Q: What does AM05 give for K2ScInI4Br2 in P-1 (remark: doubtful)?
A: The conduction-band effective mass is 1.08 m₀.

Q: What does WC give for antiperovskite AlLu3C in #221?
A: The electronic density of states near the Fermi level (within about 0.2 eV) is 0.194 states/eV per atom.

Q: What does r2SCAN meta-GGA give for Hf2Pb in I4/mcm?
A: The electronic density of states near the Fermi level (within about 0.2 eV) is 0.348 states/eV per atom.

Q: What does AM05 give for TaAs in #109 ([001] axis strained uniaxially by +1%)?
A: The lowest ω_opt(Γ) (< 0 if imaginary) is 125.3 cm⁻¹.

Q: What does RS-DDH give for ZnSe in #156 (cell parameters taken from ZnS)?
A: The calculated Eg^dir is 3.096 eV.
Experiment gives ZnSe (F-43m) a band gap of 2.7 eV (p-type).

Task: estimate the HSE06 hybrid DFT result for Cu2BaO2 in #141 (remark: without LO-TO splitting).
Answer: top zone-centre optical mode 608 cm⁻¹

Task: estimate the r2SCAN meta-GGA result for Sc6AlSnC2 in Fm-3m.
Answer: K0 107 GPa

Q: What does r2SCAN meta-GGA give for Co2NiMgN in P4/mmm (remark: without LO-TO splitting)?
A: The top zone-centre optical mode is 603 cm⁻¹.

Task: estimate the DFT-LDA result for Pd2LaCaAs2 in #164.
Answer: electronic density of states near the Fermi level (within about 0.2 eV) 0.325 states/eV per atom

Q: What does r2SCAN0 give for BC8 Si?
A: The atomic volume is 18.0 A^3/atom.
In experiments on it, the volume is 18.26 Å³/atom (diffraction).

Task: estimate the DFT (PBEsol) result for WZr2Ge2Si4 in #21 (remark: without LO-TO splitting).
Answer: top zone-centre optical mode 371 cm⁻¹

Q: What does HSEsol give for GaCuMg in #107 (cell parameters taken from MgPdGa)?
A: The electronic density of states near the Fermi level (within about 0.2 eV) is 0.275 states/eV per atom and the mean magnitude of the group velocity on the Fermi surface is 10.62 10⁵ m/s.

Q: What does r2SCAN meta-GGA give for AuIrSr2C in #123?
A: The cell parameter a is 5.490 Å, the lattice parameter c is 3.835 Å, the mass density is 8.281 g/cm^3 and the mean distance to the closest neighbouring atom is 2.535 Å.

Q: What does r2SCAN meta-GGA give for Sc3In2GaN6 in P3m1 (+1.12% shear strain between [1-100] and [0001])?
A: The calculated VBM–CBM gap is 1.61 eV.

Q: What does DFT (PBEsol) give for Zn5STe4 in R3m (+3.38% shear strain between [11-20] and [0001])?
A: The energy difference ΔE with respect to the unstrained lattice is 2.037 meV atom⁻¹ and the shear stress component is 0.740 GPa.

Task: estimate the WC result for HfPbO3 in #160.
Answer: E_f -2.62 eV/atom

Task: estimate the DFT (PBEsol) result for InAl2N3 in P3m1 (at 1.5 GPa).
Answer: atomic volume 11.9 A^3/atom

Task: estimate the r2SCAN meta-GGA result for GaIn3PSb3 in #6.
Answer: lowest ω_opt(Γ) (< 0 if imaginary) 30.97 cm⁻¹

Task: estimate the DFT (PBEsol) result for BaSrGa2Al2 in P4mm.
Answer: ρλ figure of merit for c-axis transport 123.3 10⁻¹⁶ Ω m², Poisson's ratio νH in the Hill approximation 0.200, longitudinal sound speed in the polycrystalline material 3.943 km s⁻¹, vt (polycrystal) 2.414 km s⁻¹ and elastic-constant Debye temperature TD 269.4 K

Task: estimate the r2SCAN meta-GGA result for RhAsSe in #198 ((111)-plane biaxial strain: -1.5%).
Answer: lowest ω_opt(Γ) (< 0 if imaginary) 130.0 cm⁻¹, average ε∞ 18.48 and directionally averaged long-wavelength refractive index 4.298

Task: estimate the r2SCAN-L result for SiS2 in #14.
Answer: calculated VBM–CBM gap 3.26 eV

Q: What does HSE06 hybrid DFT give for BP in P42/mnm?
A: The lowest ω_opt(Γ) (< 0 if imaginary) is 101.7 cm⁻¹.

Task: estimate the r2SCAN meta-GGA result for Be4Mg2SeS5 in #1.
Answer: E_f -1.28 eV/atom

Q: What does r2SCAN meta-GGA give for MgLa2Al in P4/mmm?
A: The E_f is -0.26 eV/atom.